Relaxed structures from a DFT study of 3C-SiC (F-43m) with Cd on 6.25% of the Si sites (3.0×10²¹ cm⁻³); periodic array of neutral dopants, at the undoped r2SCAN lattice

They can include metastable forms, forms that only their symmetry keeps from distorting, and reference structures, such as a clean host or a free molecule. Many lattices were held, and may come from another functional.

A doped cell (CdSi15C16, net moment 2 μB), relaxed in r2SCAN on the undoped crystal's lattice:
{"group": "I-43m", "cell": {"a": 8.713}, "sites": [["C", "8c", 0.1427, 0.1427, 0.1427], ["C", "24g", 0.1229, 0.1229, 0.6254], ["Cd", "2a", 0, 0, 0], ["Si", "6b", 0, 0, 0.5], ["Si", "24g", 0.0004, 0.2524, 0.2524]]}
